the O4 Sc1 Ta1(100) surface (Pmn2₁) (7.8 Å film) was studied in rMS-RPBEl, where its ionization energy equals 7.3 eV.
Within r2SCAN+rVV10, a sheet of GeTiSe3 (R-3) (2 layers) is found to have a computed smallest direct gap of 0.488 eV.
the Cu1 Ga1 Zr1(100) surface (Pnma) (12.9 Å film) was studied in HSE06, where its computed band gap equals 0.0 eV.
Within HSE06, Cd3 Mg1 S1 Te3 (R3m) is found to have a volume of 32 Å³ per atom.
Y2NiAl4Si2 (I4/mmm) was studied in HSE12s, where its density of states within about 0.4 eV of the Fermi level equals 0.282 states/eV per atom.
the C1 Si1(010) surface (Cm) (7.4 Å film) was studied in PBEsol, where its mean distance to the nearest neighbour equals 1.756 Å, its distance between the film's outermost nuclei equals 7.311 Å and its shortest distance between two atoms equals 1.445 Å.
Within LAK, the Pb2 S1 Se1(110) surface (I4₁/amd) (8.5 Å film) is found to have a computed band gap of 1.6 eV. In experiments on bulk PbS0.5Se0.5 (alloy, Fm-3m), the band gap is 0.33 eV (300 K).
Ir1 Ni3 Se8 (P3̄m1) was studied in rVV10, where its density of states within about 0.4 eV of the Fermi level equals 0.493 states/eV per atom, its shear modulus (Hill average) equals 25.41 GPa, its Young's modulus (Hill average) equals 66.79 GPa, its elastic constant C11 equals 143.5 GPa, its elastic constant C12 equals 53.49 GPa and its elastic constant C13 equals 32.38 GPa.
Within HISS, the (110) surface of Co2NiCu2 (I4mm) (3.5 Å film) (remark: doubtful: it includes the strain energy of another functional's geometry) is found to have a surface energy of 1.4 J/m².
Within HSE06+D3, an atomically thin sheet of I3 Sc1 (R3̄) (4 layers) is found to have a mean distance to the nearest neighbour of 2.882 Å, a height between the outermost atoms of 24.46 Å and a mean spacing of the layers of 7.038 Å.
Within MACE-MPA-0 (machine-learned potential), the oP10-CrB₄(001) surface (4.2 Å film) is found to have a surface energy of 2.9 J/m².
the tetragonal NaAlH₄(101) surface (9.0 Å film) was studied in HSE06, where its computed smallest direct gap equals 5.561 eV.
Within PBEsol, the Ba1 N2 Zr1(100) surface (P4/nmm) (8.3 Å film) is found to have an electron affinity of 1.3 eV.
the Ni1 Ru1 Sb2 Ti2(110) surface (I4̄2d) (10.6 Å film) was studied in HISS, where its computed band gap equals 0.8 eV.
Within HLE17, the Ga4 Sc1 V2(101) surface (I4/mmm) (16.0 Å film) is found to have a work function of 5.1 eV.
Within WC, MgGa8 (I4/mmm) (remark: doubtful: it includes the strain energy of another functional's geometry) is found to have a formation energy of 0.0 eV per atom.